Computed values

r²SCAN run on CaNiSi3 in Cmmm, orthorhombic finished: E_f = -0.49 eV/atom
r²SCAN run on KBH4 in Fm-3m, cubic finished: E_f = -0.36 eV/atom [experimental value: KBH4 (crystalline, Fm-3m): formation enthalpy -228.8 kJ/mol, or -0.3953 eV/atom (powder, 298.15 K)]
r²SCAN run on Ba2CoSbO6 in I4/mmm, tetragonal finished: E_f = -2.20 eV/atom
HSE06 run on Zn2BeMoN4 in Pmn21 finished: E_f = -0.38 eV/atom
r²SCAN run on Ac2MgS4 in Ama2, orthorhombic finished: E_f = -2.18 eV/atom
r²SCAN+rVV10 run on BiSiTe3 in P-31m, trigonal finished: E_f = -0.22 eV/atom
r²SCAN run on W6Ni3Si4 in C2/m, monoclinic finished: E_f = -0.27 eV/atom
rev-vdW-DF2 run on PNCl2 in Pna21 finished: E_f = -0.64 eV/atom [experimental value: P3N3Cl6 (Pnma): formation enthalpy -194.1 kcal/mol, or -0.7014 eV/atom (298 K)]
r²SCAN run on GdMgPb in I4/mmm, tetragonal finished: E_f = -0.55 eV/atom
optB86b-vdW run on TlPd2Se3 in P-3m1, trigonal finished: E_f = -0.38 eV/atom
r²SCAN+U run on Cs2Co2O5 in Cmce, orthorhombic finished: E_f = -1.20 eV/atom
r²SCAN+U run on LiMnF4 in P1, triclinic finished: E_f = -2.83 eV/atom
r²SCANh run on chalcopyrite ZnGeP2 in I-42d, tetragonal finished: E_f = -0.30 eV/atom [experimental value: formation enthalpy -0.251 eV/atom]
r²SCAN+rVV10 run on β-MnS in F-43m finished: E_f = -1.10 eV/atom [experimental value: formation enthalpy -47.6 kcal/mol (β, sphalerite, 298 K)]
r²SCAN run on W2OsB in P212121, no spin finished: E_f = -0.15 eV/atom
PBE run on Ti3Sn2B4 in P-6m2, hexagonal finished: E_f = -0.74 eV/atom